DFT results

[PBEsol] HfSi3O8 (P2/m, No. 10): electron effective mass = 0.75 mₑ
[PBE] PbMgSSe (P3m1, No. 156): electron effective mass = 0.30 mₑ
[PBE] IrCo2Ga3 (P4/mmm, No. 123), pressure: 3 GPa: calculated bandgap = 0.00 eV
[PBE] As4Se3S3, sheet: harmonic mean of the directional hole effective masses = 0.521 mₑ
[PBE] Ga3AlN4 (Cm), -2% biaxial strain in the (010) plane: maximum first-shell Al–neighbour separation r_max = 1.910 Å, out-of-plane strain ε⊥ for the (010) orientation = 1.336 %
[PBE] Pt3In3Sn2 (Pmm2, No. 25), -1% biaxial strain parallel to (100) (remark: doubtful: the k-mesh, or the interpolation on it, may be too coarse): maximum first-shell In–neighbour separation r_max = 3.202 Å, out-of-plane strain ε⊥ for the (100) orientation = 1.242 %
[r2SCAN] Zr3TiS8, two-dimensional (2D) nanosheet: harmonic mean of the directional hole effective masses = 0.254 mₑ
[PBE] NaNbO3 (R3m, No. 160), +1.5% biaxial strain parallel to (0001): E(ε) − E(0) = 4.356 meV atom⁻¹, mean in-plane stress σ∥ (positive = tensile) = 3.642 GPa
[MACE-MPA-0 (machine-learned potential)] InGaAlAs3 (P3m1, No. 156): VRH shear modulus G = 26.44 GPa, Hill-averaged Young's modulus = 69.46 GPa, c11 = 106.0 GPa, c12 = 43.50 GPa, c13 = 34.99 GPa, c33 = 119.5 GPa
[RPBE] In2SbBr, two-dimensional (2D) nanosheet (remark: doubtful): harmonic mean of the directional hole effective masses = 1.090 mₑ
[PET-MAD-S 1.6 (machine-learned potential)] Zr4S7Se (R3m, No. 160): formation enthalpy = -1.79 eV atom⁻¹
[r2SCAN] Cu2Mn2PAs (P4mm, No. 99): net magnetic moment μ = 0.00 Bohr magnetons per atom
[PBE] Cd2SnSe2Te (Imm2, No. 44): D(E) averaged from about 0.2 eV below to about 0.2 eV above EF = 0.218 states/eV per atom
[SevenNet-l3i5 (machine-learned potential)] Sr4As2O (I4/mmm): formation enthalpy = -1.62 eV atom⁻¹
[PBEsol] BiPd (P63/mmc, No. 194): D(E) averaged from about 0.2 eV below to about 0.2 eV above EF = 0.480 states/eV per atom
[SevenNet-0 (machine-learned potential)] CuNbO3 (C2/m, No. 12): total-energy difference E − E_R-3c = -18.92 meV atom⁻¹
[PBE+D3] CsHgBr3 (Pm-3m), at 0.5 GPa: volume per atom = 35.3 A^3/atom [observed: CsHgBr3 (Pm-3m) at ambient pressure: volume 38.42 Å³/atom (diffraction)]
[LDA] fluorite-type PtGa2 (Fm-3m): D(E) averaged from about 0.2 eV below to about 0.2 eV above EF = 0.441 states/eV per atom, average vF = 9.285 10⁵ m/s
[PBE0@PBE] willemite-II Si3N4 (I-43d, No. 220), under biaxial strain of +3% in the (111) plane, other dimensions fixed: calculated minimum direct band gap = 5.828 eV [observed: unstrained Si3N4 (γ, spinel, Fd-3m): band gap 5.05 eV (direct)]
[r2SCAN] Hf2ZrNbO8 (Pmm2) (remark: doubtful): D(E) averaged from about 0.4 eV below to about 0.4 eV above EF = 0.307 states/eV per atom
[PBEsol] InSe, two-dimensional (2D) nanosheet, uniaxial strain of +1.6% in the sheet plane, transverse to the shortest primitive vector, no Poisson relaxation: E_vac − E_CBM = 4.44 eV
[MACE-MPA-0 (machine-learned potential)] InGa2P3 (I-4m2, No. 119), uniaxial strain ∥ [100]: -1.2%: E(ε) − E(0) = 1.074 meV atom⁻¹, uniaxial tensile stress (negative in compression) = -1.263 GPa
[PBE0] LuH2Cl (P6/mmm, No. 191): calculated minimum direct band gap = 2.803 eV
[PBE] β-Ti (remark: doubtful: the cell is unstable against strain in DFT): c11 = 91.81 GPa, c12 = 114.0 GPa, c44 = 41.64 GPa
[optB86b-vdW] WHfTe4 (P3m1, No. 156), pressure: 6 GPa: volume per atom = 24.4 A^3/atom
[SevenNet-0 (machine-learned potential)] MgCdCl4, two-dimensional (2D) nanosheet: softest optical mode frequency at q = 0 (negative if unstable) = 61.57 1/cm
[MACE-MPA-0 (machine-learned potential)] Hf3TiCN3 (I4mm): formation enthalpy = -1.65 eV atom⁻¹
[PBE0@PBE] KLiH2O2 (P-4m2): calculated bandgap = 5.95 eV
[PBE+D3(BJ)] InS (P63/mmc, No. 194): D_calc = 4.627 g cm⁻³, avg. NN distance rNN = 2.533 Å, unit-cell edge length a = 3.878 Å, c = 16.19 Å, average nearest-neighbor distance at the 3-coordinate S site = 2.533 Å [observed: InS (orthorhombic, Pnnm): density 5.2 g/cm³ (298 K)]
[PBE] K2SeBr6 (Fm-3m, No. 225), uniaxially strained by +1% along [110], zero transverse strain (remark: doubtful): harmonic mean of the directional hole effective masses = 1.189 mₑ
[MACE-MPA-0 (machine-learned potential)] ErPt5 (P6/mmm, No. 191), uniaxial strain ∥ [11-20]: -1.6%: E(ε) − E(0) = 2.889 meV atom⁻¹, uniaxial tensile stress (negative in compression) = -3.234 GPa
[PET-OMAD-S (machine-learned potential)] MgCu2VO4 (P-6m2), -1% biaxial strain in the (0001) plane: E(ε) − E(0) = 1.642 meV atom⁻¹, mean in-plane stress σ∥ (positive = tensile) = -2.523 GPa